Calculated properties

With r2SCAN+rVV10, we obtain for BiVWO₇ [P1̄] a B_0 of 71 GPa.

Calculations on titania [Pbca] with DFT-r2SCAN yield a volume per atom of 9.5 Å^3/atom. Experiment gives TiO2 (P42/mnm) a volume of 10.41 Å³/atom (diffraction).

With DFT-HSE06, we obtain for MgAl4B2O10 [P21/c] a calculated minimum vertical gap between the valence and conduction bands of 8.12 eV.

With r2SCAN+rVV10, we obtain for a (331)-oriented PtCuZn₂ surface [Fm3̄m] a work function of 4.67 eV.